{"compound": "strontium lead molybdenum oxide (Sr₂PbMoO₆)", "space_group": "No. 225", "method": "PET-OMat-S (machine-learned potential)", "volume [Å³ per atom]": 16.0}
{"compound": "Ga₂TeSe", "space_group": "No. 187", "system": "under 2 GPa pressure", "experiment": "GaTe0.5Se0.5 (alloy, monoclinic, C2/m): band gap 1.8 eV (nanostructure, photoluminescence)", "method": "PBE0@PBE", "theoretical band gap [eV]": 1.41}
{"compound": "NbW3O8", "space_group": "Cmmm", "method": "GGA-PBEsol", "longest distance from O to its first shell of neighbours [Å]": 2.074}
{"compound": "intermetallic AgCuAl₂", "space_group": "No. 10", "system": "(001) biaxial strain, ε∥ = +2.4%, ε⊥ = 0", "method": "EAM (force field)", "remark": "doubtful: it relaxed to a cell whose proportions differ from the given one's by over 8%; without LO-TO splitting", "top optical phonon [cm⁻¹]": 292}